Calculated properties

Calculations on K1 Rh1 Se2 (space group R3m) with r2SCAN meta-GGA yield a lattice constant a of 3.838 Å, a lattice constant c of 21.64 Å, a density of 5.413 g/cm³ and a mean distance to the nearest neighbour of 2.705 Å.

Calculations on In1 O8 Sc1 W2 (space group P-3m1) with HSE06 hybrid DFT yield a lattice constant a of 5.856 Å, a lattice constant c of 7.544 Å, a density of 4.857 g/cm³ and a mean distance to the nearest neighbour of 1.901 Å.

With GGA-PBEsol, we obtain for Pt2 Ta1 (space group Cmcm) a lattice constant a of 8.394 Å, a lattice constant b of 4.797 Å, a lattice constant c of 4.725 Å, a density of 19.94 g/cm³ and a mean distance to the nearest neighbour of 2.707 Å. When Pt2 Ta1 (Cmcm) is measured, a = 8.403, b = 4.785, c = 4.744 Å (diffraction, on the paper's own axes).

With r2SCAN meta-GGA, we obtain for Mo1 Sc2 W1 (space group P4mm) a lattice constant a of 3.224 Å, a lattice constant c of 7.557 Å, a density of 7.814 g/cm³ and a mean distance to the nearest neighbour of 2.778 Å.

Calculations on In4 N1 P3 (space group R3m) (under biaxial strain of +1% in the (0001) plane) with r2SCAN meta-GGA yield a lattice constant a of 4.062 Å, a lattice constant c of 39.32 Å, a density of 5.020 g/cm³, a mean distance to the nearest neighbour of 2.418 Å, a shortest distance from P to its first shell of neighbours of 2.517 Å and a longest distance from P to its first shell of neighbours of 2.554 Å.

With HSE06 hybrid DFT, we obtain for orthorhombic perovskite YGaO3 a lattice constant a of 5.529 Å, a lattice constant b of 7.539 Å, a lattice constant c of 5.249 Å, a density of 6.272 g/cm³, a mean distance to the nearest neighbour of 2.029 Å and a mean distance from Ga to its 6 nearest neighbours of 1.988 Å.

With r2SCAN+rVV10, we obtain for S2 Se6 Te2 Ti5 (space group P3m1) (under biaxial strain of +2% in the (0001) plane) a lattice constant a of 3.626 Å, a lattice constant c of 30.55 Å, a density of 4.927 g/cm³, a mean distance to the nearest neighbour of 2.556 Å, a shortest distance from Se to its first shell of neighbours of 2.524 Å and a longest distance from Se to its first shell of neighbours of 2.594 Å.

With r2SCAN meta-GGA, we obtain for Mg1 O6 Sc2 Sn1 (space group R3) a lattice constant a of 5.294 Å, a lattice constant c of 14.20 Å, a density of 4.753 g/cm³ and a mean distance to the nearest neighbour of 2.048 Å.